LDA predicts that AuInSe$_2$ (gold indium selenide) [P3m1, trigonal] has a volume per atom of 27 Å³/atom.

rev-vdW-DF2 gives 1T-titanium diselenide [P$\bar{3}$m1, trigonal] (-1% (0001) biaxial strain) a frequency of the lowest Γ-point optical mode (negative values denote imaginary frequencies) of 138.6 1/cm.

PBE predicts that tetragonal zinc phosphide (+0.8% (001) biaxial strain) has a volume per atom of 19 Å³/atom. Measurements on unstrained Zn3P2 (P42/nmc) find a volume of 18.59 Å³/atom (diffraction).

r²SCAN+rVV10 gives BaSrHf2O6 [Amm2] (remark: doubtful: it includes the strain energy of another functional's geometry) an enthalpy of formation of -3.8 eV/atom.

r²SCAN+D3(BJ) gives HCl [I4mm] a calculated direct gap E$_g$,dir of 5.955 eV.

PET-OMat-S (machine-learned potential) gives NiPt$_3$Ge$_2$Si$_2$ [Pm, monoclinic] (-1.5% (001) biaxial strain) a strain energy per atom of 5.013 meV per atom and an average in-plane stress (σ$_{xx}$ + σ$_{yy}$)/2 (tensile > 0) of -3.501 GPa.

PBE+D3(BJ) gives MoWSSe$_3$ [P3m1, trigonal] (-2.25% (0001) biaxial strain) a calculated energy band gap of 0.8 eV.

optB88-vdW gives ordered PbS$_{0.5}$Se$_{0.5}$ [R$\bar{3}$m, rhombohedral] a calculated direct gap E$_g$,dir of 0.509 eV. Experimentally, PbS0.5Se0.5 (alloy, Fm-3m) has a band gap of 0.33 eV (300 K).

PBE gives TaSbSe5 [I4mm] a calculated energy band gap of 0.0 eV.

HSE06@PBE predicts that Ca$_2$HfZrO$_6$ (calcium hafnium zirconium oxide) [I4/m, tetragonal] (constrained to the Sr$_2$HfZrO$_6$ lattice) has a calculated direct gap E$_g$,dir of 5.811 eV.

r2SCAN gives TiV4Si3 [I4/mcm] (-2.4% biaxial strain in the (001) plane) (remark: doubtful: the average over energy may be far from the value at the Fermi level itself, and can even change the other way) a DOS within ~0.4 eV of E$_F$ of 0.795 states/eV per atom.

r2SCAN predicts that HfCo6Si2Ge4 [P-6m2] has a DOS within ~0.4 eV of E$_F$ of 0.517 states/eV per atom.